DFT results

r²SCAN predicts that monoclinic SrGe2Br5Cl [Cm] has a lowest optical phonon at the zone centre (negative if imaginary) of -99.57 cm⁻¹, a mean electronic relative permittivity of 4.013 and a long-wavelength refractive index (mean over directions) of 2.003.
HSE predicts that CuBiOTe [P4/nmm] (-1.5% uniaxial strain along [100]) has an energy relative to the unstrained cell of 1.522 meV/atom and a uniaxial stress, positive in tension of -1.675 GPa.
GGA-PBEsol gives monoclinic ordered Mg0.6Zn0.4O [C2/m] ((010) in-plane biaxial strain of -0.75%) a computed band gap of 2.6 eV.
DFT-LDA predicts that monoclinic ordered Ge0.5Si1.5C3 [Cm] (under an applied pressure of 5 GPa) has a density of states within about 0.2 eV of the Fermi level of 0.143 states/eV per atom.
rVV10+SOC gives CrCo3 [Pm-3m] a density of states within about 0.2 eV of the Fermi level of 1.490 states/eV per atom.
OFR2 predicts that CsCl-type cobalt monosilicide [Pm-3m] has a net magnetic moment of 0.4 μB per atom.
PET-OMat-S+D3(BJ) (machine-learned potential) predicts that argutite (germanium dioxide) (applied [001]–[110] shear of +6.75%) has a lowest optical phonon at the zone centre (negative if imaginary) of 109.2 cm⁻¹.
PET-MAD-S 1.6 (machine-learned potential) gives rhombohedral PdPbF6 [R-3m] an elastic constant C44 of 27.25 GPa, a Poisson's ratio (Hill average) of 0.352, a longitudinal speed of sound in a polycrystal of 3.779 km/s, a transverse speed of sound in a polycrystal of 1.804 km/s and an elastic Debye temperature of 254.1 K.
HSE gives Ba3HfTi2O9 [P-3m1] a computed band gap of 3.7 eV.
r²SCAN gives hexagonal NbPdAl [P6_3/mmc] (keeping the NbPdGa lattice) a resistivity times mean free path, ρλ (along c) of 5.397 10⁻¹⁶ Ω m².
r²SCAN gives BaSrCd4In2Ga2 [Amm2] a formation energy of -0.4 eV per atom.
r²SCAN gives columbite-type tin dioxide ((001) in-plane biaxial strain of +1.6%) a computed smallest direct gap of 1.879 eV. In experiments on SnO2 (Pbcn), the band gap is 3.74 eV (film, optical transmission).
r²SCAN predicts that cubic Sc3ZnC [Pm-3m] has a lowest optical phonon at the zone centre (negative if imaginary) of 117.7 cm⁻¹.
r²SCAN gives hexagonal Ni2GaSi [P6_3/mmc] a density of states within about 0.2 eV of the Fermi level of 0.295 states/eV per atom.
PET-OMat-S+D3(BJ) (machine-learned potential) predicts that orthorhombic Be2SnZn2S5 [Imm2] (remark: doubtful: the cell is unstable against strain in DFT) has a bulk modulus of 58 GPa.
CAM-B3LYP gives rhombohedral ordered Mg0.4Zn0.6S0.2Te0.8 [R3m] ((11-20) in-plane biaxial strain of +0.5%) a computed smallest direct gap of 4.534 eV.
MS2 gives tetragonal Rh2CuAl [P4/mmm] a density of states within about 0.2 eV of the Fermi level of 0.937 states/eV per atom and a mean Fermi velocity of 2.973 10⁵ m/s.
HSE gives orthorhombic ordered Hf0.5Zr0.5O2 [Pmmn] (2/2 superlattice) a computed band gap of 5.9 eV.
MS2 predicts that CaLiScIn [F-43m] has a computed band gap of 0.0 eV.
vdW-DF-cx predicts that trigonal Hf2TaSe4Te2 [P3m1] (remark: doubtful: it includes the strain energy of another functional's geometry) has a formation energy of -1.0 eV per atom.
DFT-LDA predicts that Ti2N2O [Cmc21] has a mean electron effective mass of 0.90 electron masses.
GGA-PBEsol predicts that tetragonal Rb2CdF2I2 [I4/mmm] has a volume of 28 Å³ per atom.
r²SCAN+D3(BJ)+SOC predicts that sphalerite zinc telluride ((001) in-plane biaxial strain of -1%) has a volume of 28 Å³ per atom. In the lab, unstrained ZnTe (F-43m) shows a volume of 28.08 Å³/atom (diffraction).
MS0 predicts that monoclinic Ba2AuIn3 [Cm] (under an applied pressure of 8 GPa) has a density of states within about 0.2 eV of the Fermi level of 0.624 states/eV per atom.